Simulation summary

PBE+D3(BJ) predicts that Nb2Se3Te (space group P3m1) (biaxial ε_∥ = +2%, (0001) plane) has a density of electronic states g(E) within roughly 0.2 eV on either side of the Fermi level of 0.949 states/eV per atom, a strain energy of 8.619 meV per atom and an average in-plane stress (σ_xx + σ_yy)/2 (tensile > 0) of 3.174 GPa.
GGA-PBEsol gives SrTi2ZrO6 (space group P4/mmm) an atomic volume of 11.4 Å^3/atom.
GGA-PBE gives TbFe6Sn4Ge2 (space group P6/mmm) a formation energy of -0.18 eV/atom.
rev-vdW-DF2 predicts that TiReS4 (space group P-6m2) (at 6 GPa) has an atomic volume of 16.1 Å^3/atom.
GGA-PBE gives cubic NaTaO3 (space group Pm-3m) (at 16 GPa) (remark: doubtful) a direction-averaged hole mass m_h (harmonic mean) of 1.480 m₀.
As measured, TiPd (Pm-3m) has a volume of 16.08 Å³/atom (diffraction). r²SCAN predicts that TiPd (space group R-3m) has an atomic volume of 15.7 Å^3/atom.
r²SCAN gives Cr2Nb4C3 (space group P-3m1) (remark: doubtful) a density of electronic states g(E) within roughly 0.2 eV on either side of the Fermi level of 0.618 states/eV per atom.
r²SCAN predicts that InGaAl3As5 (space group R3m) has an average electron effective mass of 0.08 m₀.
LDA gives Rh3Co7 (space group P3m1) a calculated band-gap energy of 0.00 eV.
GW (G0W0@PBE) predicts that SnPt2S6 (space group P-31m) (+2% biaxial strain in the (0001) plane, other dimensions held) has a calculated band-gap energy of 1.55 eV.
Measurements on unstrained MnF2 (P42/mnm) find a volume of 13.11 Å³/atom (diffraction). PW91 predicts that rutile MnF2 (biaxial ε_∥ = +2.4%, (001) plane) (remark: not the ground state) has an atomic volume of 13.6 Å^3/atom.
MACE-MPA-0 (machine-learned potential) predicts that SrHfZn4Sb4 (space group P2/m) (remark: doubtful: it relaxed to a cell whose proportions differ from the given one's by over 8%) has a bulk modulus of 46 GPa.
GGA-PBEsol predicts that Na2CaOF2 (space group P4/mmm) (-1% biaxial strain in the (001) plane) has a length of lattice vector a of 4.600 Å, a c lattice constant of 4.571 Å, a crystallographic density D_x of 2.404 g/cm³, an average nearest-neighbor distance of 2.285 Å, a min. O–1NN distance of 2.285 Å and a distance from oxygen to the furthest atom in its first coordination sphere of 2.300 Å.
PET-OMat-S (machine-learned potential) gives TiW (space group Pm-3m) an energy per atom referenced to the P4/mmm structure of -53.50 meV per atom.
PBE+D3(BJ) predicts that Ga3Al3P5As (space group Pmm2) has a direction-averaged hole mass m_h (harmonic mean) of 0.273 m₀.
Experimentally, Bi2Se3 (R-3m) at ambient pressure has a hole mass of 0.12 m_e. LDA gives Bi2Se3 (space group Pnma) (pressure: 6 GPa) a direction-averaged hole mass m_h (harmonic mean) of 0.461 m₀.
Measurements on WS2 (P63/mmc) find a Young's modulus of 302.4 GPa (monolayer). r²SCAN+rVV10 gives 2H-WS2 a G_Hill of 43.74 GPa, a polycrystalline Young's modulus (Hill) of 106.4 GPa, an elastic stiffness constant C11 of 259.4 GPa, an elastic stiffness constant C12 of 61.63 GPa and an elastic stiffness constant C13 of 11.75 GPa.
GGA-PBE predicts that FeI3O9 (space group P63) (+1.6% uniaxial strain along [0001]) (remark: not the ground state) has an atomic volume of 15.8 Å^3/atom.
GGA-PBEsol gives Na2FeO3 (space group Cmc21) (biaxial ε_∥ = +0.5%, (001) plane) an atomic volume of 14.0 Å^3/atom.
r²SCAN gives AlB5N5P (space group P3m1) a density of electronic states g(E) within roughly 0.4 eV on either side of the Fermi level of 0.262 states/eV per atom.
GW (G0W0@PBE) gives GaAl3P2As2 (space group Pm) a calculated band-gap energy of 2.04 eV.
GGA-PBEsol predicts that Sn3C2Ge (space group P3m1) (at 4 GPa) has a length of lattice vector a of 3.463 Å, a c lattice constant of 21.24 Å, a crystallographic density D_x of 6.815 g/cm³, an average nearest-neighbor distance of 2.299 Å, a min. Sn–1NN distance of 2.133 Å and a distance from tin to the furthest atom in its first coordination sphere of 3.463 Å.
GGA-PBE predicts that a nanosheet of HfSeTe (remark: doubtful) has a valence band maximum below the vacuum level of 5.41 eV.
PET-OMat-S (machine-learned potential) predicts that Cu6Zn (space group R-3m) (biaxial ε_∥ = +3%, (0001) plane) has a strain energy of 13.72 meV per atom and an average in-plane stress (σ_xx + σ_yy)/2 (tensile > 0) of 5.625 GPa.